HfSeTe [P3m1], under uniaxial strain of +2.4% in the [11-20] direction by HSE06+D3(BJ) -> volume 26.3 Å3/atom
CuAlSn2O6 [R3] by r²SCAN -> volume 10.9 Å3/atom
barium disulfide [I4/mcm] by PET-OMAD-S (machine-learned potential) -> volume 26.6 Å3/atom [expt.: BaS2 (C2/c): volume 29.04 Å³/atom (diffraction)]
vanadium(IV) telluride [P-3m1] by r2SCAN+rVV10 -> volume 26.0 Å3/atom [expt.: VTe2 (C2/m): volume 24.47 Å³/atom (diffraction)]
InGa3P4 [Pm], at 3 GPa by GGA-PBEsol -> volume 20.6 Å3/atom
Ir2SOCl2 [Pm] by r2SCAN+D3(BJ) -> volume 17.4 Å3/atom
Hg3In3AsP2Se3 [Cm] by PET-OMat-S (machine-learned potential) -> volume 29.0 Å3/atom
Ba2TiPbO6 [Fm-3m] by mBEEF -> volume 14.3 Å3/atom
CaAg2Se2 [P-3m1] by r²SCAN -> volume 23.2 Å3/atom
Al3As3Si3SeS2 [P31m] by HSE06+D3 -> volume 23.3 Å3/atom
HgRh2O4 [Fd-3m] by r²SCAN -> volume 12.4 Å3/atom
ordered Mo0.5W0.5O3 [P4/n] by r2SCAN+rVV10 -> volume 13.3 Å3/atom
LiHg2BSe4 [I-4] by SOGGA11-X -> volume 23.4 Å3/atom
Al2ZrO5 [Cmcm], +1% biaxial strain in the (001) plane by r²SCAN -> volume 11.2 Å3/atom
BaNi2P2 [I4/mmm], at 3 GPa by optPBE-vdW -> volume 18.1 Å3/atom
BaBeAsH [P3m1] by r²SCAN -> volume 18.5 Å3/atom